Task: estimate the HSE result for KLaO6Ti2 (space group Amm2).
Answer: calculated smallest valence-to-conduction band gap at the same k-point 3.925 eV

Q: What does GGA-PBEsol give for a sheet of HfTiSe2Te2 (+1.2% uniaxial strain in its plane, at right angles to a shortest lattice vector)?
A: The DOS near E_F (about ±0.2 eV) is 0.275 states/eV per atom.

Q: What does r²SCAN give for CaF2-type cobalt disilicide (+1.6% biaxial strain in (001), no Poisson relaxation)?
A: The DOS near E_F (about ±0.2 eV) is 0.333 states/eV per atom and the average electron speed at the Fermi level is 7.739 10⁵ m/s.

Task: estimate the GGA-PBEsol result for ClFNa2 (space group P4/mmm) (remark: doubtful).
Answer: hole conductivity effective mass (directional harmonic mean) 1.893 m_0

Task: estimate the GGA-PBEsol result for B1 zirconium nitride.
Answer: DOS near E_F (about ±0.2 eV) 0.329 states/eV per atom, average electron speed at the Fermi level 10.30 10⁵ m/s, Voigt–Reuss–Hill shear modulus 159.6 GPa, isotropic Young's modulus in the Voigt–Reuss–Hill (VRH) scheme 400.0 GPa, elastic tensor component C12 110.5 GPa and elastic tensor component C44 121.0 GPa
In the lab, it shows a shear modulus of 153 GPa (rock salt, average shear modulus), a Young's modulus of 510 GPa (fcc), a C12 of 88 GPa (295 K, neutron scattering) and a C44 of 138 GPa (rock salt).

Q: What does r²SCAN give for PbSSnTe (space group P4/mmm) (at 2 GPa)?
A: The unit-cell edge length a is 4.359 angstrom, the unit-cell parameter c is 6.109 angstrom, the crystallographic density D_x is 6.945 g/cm3, the nearest-neighbor distance averaged over all atoms is 3.055 angstrom, the shortest Sn–neighbor distance in the first coordination shell is 3.055 angstrom and the maximum distance from Sn to its first-shell neighbors is 3.082 angstrom.

Q: What does GGA-PBEsol give for PdAuSn4Sb4 (space group C222) (+2.4% uniaxial strain along [010])?
A: The volume is 25 Å^3/atom.

Q: What does GGA-PBEsol give for B2CoFe (space group Pmn2_1) ((001) plane strained biaxially by +2%)?
A: The DOS near E_F (about ±0.2 eV) is 0.633 states/eV per atom, the near-E_F spin polarization is -67.93 %, the largest atomic spin magnetic moment is 1.175 μB, the E_strain is 9.062 meV/atom and the mean in-plane stress σ_∥ (positive = tensile) is 9.911 GPa.

Q: What does GGA-PBE give for ordered Zr0.25Ti0.75O2 (space group P-4m2)?
A: The average electron effective mass is 0.70 m_0.

Task: estimate the GGA-PBE result for Cu3P4Zn3 (space group P-43m).
Answer: volume 17 Å^3/atom

Q: What does GFN1-xTB (tight binding) give for gallium phosphide (space group R-3m) ((0001) plane strained biaxially by -1.5%)?
A: The E_strain is 3.873 meV/atom and the mean in-plane stress σ_∥ (positive = tensile) is -1.798 GPa.

Q: What does GGA-PBEsol give for Al3CuNi (space group P3m1) (at 5 GPa)?
A: The volume is 13 Å^3/atom.

Q: What does MACE-MPA-0 (machine-learned potential) give for Hg2Pb2S3Se (space group R3m)?
A: The ΔE_f is -0.2 eV atom⁻¹.

Task: estimate the GGA-PBE result for zinc telluride (space group P6_3mc) (uniaxial strain ε = +0.75% along [11-20]).
Answer: volume 31 Å^3/atom
Measurements on unstrained ZnTe (F-43m) find a volume of 28.22 Å³/atom (diffraction).

Q: What does Tersoff (force field) give for Ge5Si7 (space group Cm) (remark: without LO-TO splitting)?
A: The highest-frequency Γ mode without LO–TO splitting is 512 cm⁻¹.

Q: What does GGA-PBE give for Cd2PtZn (space group P4/mmm) (uniaxial strain ε = +2% along [001])?
A: The calculated band gap E_g is 0.0 eV.